DFT results

Calculations on a 2D sheet of NiIBr with HSE06 hybrid DFT yield a maximum local spin moment of 1.515 Bohr magnetons. With DFT (PBE), we obtain for a neutral vacant Mg site (site 3 of 3) in Mg<sub>5</sub>Zn<sub>2</sub>O<sub>7</sub> (space group C2/m) (42 atoms per supercell) a maximum local spin moment of 0.177 Bohr magnetons. With r2SCAN meta-GGA, we obtain for TiNi<sub>2</sub>AuZn<sub>2</sub> (space group P4mm) (remark: doubtful) a maximum local spin moment of 0.401 Bohr magnetons. With PBE+U, we obtain for LiCrTiO<sub>4</sub> (space group Imma) a maximum local spin moment of 2.931 Bohr magnetons. Calculations on the (11-20) surface of Tl2VCS (space group P-6m2) (6.9 Å film) with DFT (PBE) yield a maximum local spin moment of 1.032 Bohr magnetons. With DFT (PBE), we obtain for wolframite-type MnMoO<sub>4</sub> (remark: not the ground state) a maximum local spin moment of 4.164 Bohr magnetons. Calculations on LaCeCl<sub>6</sub> (space group P-6) with DFT (PBEsol) yield a maximum local spin moment of 0.976 Bohr magnetons. With rVV10, we obtain for a 2D sheet of CrSiTe<sub>3</sub> (space group R-3) (3 ML) a maximum local spin moment of 3.004 Bohr magnetons. With DFT (PBE), we obtain for a sheet of VPt2Se6 (space group C2/m) (2 layers) a maximum local spin moment of 1.540 Bohr magnetons. With HSE06 hybrid DFT, we obtain for a film, in (11-20) orientation, of Y<sub>2</sub>C (≈7 Å thick, Y → Ti substitution at the outermost Y sites) a maximum local spin moment of 0.830 Bohr magnetons. With r²SCAN+rVV10, we obtain for the (11-20) surface of O3-type NaCrS2 (space group R-3m) (8.8 Å film) a maximum local spin moment of 2.841 Bohr magnetons. Calculations on a neutral vacant Al site (4-fold site) in Al<sub>2</sub>NP (space group P3m1) (36 atoms per supercell) with mBJ yield a maximum local spin moment of 0.122 Bohr magnetons. With r2SCAN meta-GGA, we obtain for a neutral vacant Sb site (next to 6 Te) in a sheet of Sb<sub>2</sub>SeTe<sub>2</sub> (35 atoms per supercell) a maximum local spin moment of 0.068 Bohr magnetons. With rev-vdW-DF2, we obtain for a two-dimensional crystal of Ni1 O3 P1 (space group C2/m, no. 12) (1-layer slab) (remark: not the ground state) a maximum local spin moment of 1.547 Bohr magnetons. Calculations on R-phase BiFeO<sub>3</sub> with DFT-LDA yield a maximum local spin moment of 3.860 Bohr magnetons. In the lab, it shows an ordered moment of 3.8 μB (for Fe, approximate). Calculations on rutile MnF<sub>2</sub> (space group P4<sub>2</sub>/mnm) with PBEsol+U (remark: not the ground state) yield a maximum local spin moment of 4.732 Bohr magnetons. Experimentally, it has an ordered moment of 5.12 μB (for Mn, neutron powder diffraction). With PBE+U, we obtain for Ba<sub>2</sub>CoO<sub>4</sub> (space group Pnma) (remark: not the ground state) a maximum local spin moment of 3.156 Bohr magnetons. In the lab, Ba2CoO4 (monoclinic, P21/c) shows an ordered moment of 2.69 μB (single crystal, for Co, 5 K, single-crystal neutron diffraction). With vdW-DF-C09, we obtain for the (100) surface of VSnO4 (space group Cmmm) (6.5 Å film) a maximum local spin moment of 1.014 Bohr magnetons. Calculations on a neutral vacant Na site (site 1 of 2) in gamma-Na<sub>2</sub>Ti<sub>3</sub>Cl<sub>8</sub> (26 atoms per supercell) with DFT (PBEsol) yield a maximum local spin moment of 0.139 Bohr magnetons. Calculations on a neutral Y vacancy (6-fold site) in Y2SSe2 (space group P-6m2) (under -1% of biaxial strain in the (0001) plane (on the ordered crystal's own axes), 35-atom cell) with DFT (PBEsol) yield a maximum local spin moment of 0.091 Bohr magnetons. With PBEsol+U, we obtain for the (010) surface of CrF2 (space group P21/c) (11.6 Å film) a maximum local spin moment of 3.758 Bohr magnetons. Calculations on the (110) face of Heusler Ni<sub>2</sub>MnSn (space group Fm-3m) (6.4 Å slab) with DFT (PBE) (remark: doubtful: differences from other cells or methods may come from unequal k-meshes, smearings or other settings) yield a maximum local spin moment of 3.750 Bohr magnetons. With DFT (PBE), we obtain for CoV<sub>2</sub>O<sub>6</sub> (space group C2/m) a maximum local spin moment of 2.406 Bohr magnetons. In the lab, it shows an ordered moment of 4.77 μB (for Co, including a large orbital part, at 4 K, by neutron diffraction, on a powder). Calculations on a sheet of MgFeClI2Br with LAK yield a maximum local spin moment of 3.543 Bohr magnetons.